{"compound": "Cu2O", "space_group": "Pn-3m", "measured": "volume 12.97 Å³/atom (diffraction)", "method": "GGA-PBEsol", "atomic volume [Å³/atom]": 12.5}
{"compound": "TiNbSi4", "space_group": "Amm2", "method": "PET-OMat-S (machine-learned potential)", "atomic volume [Å³/atom]": 14.7}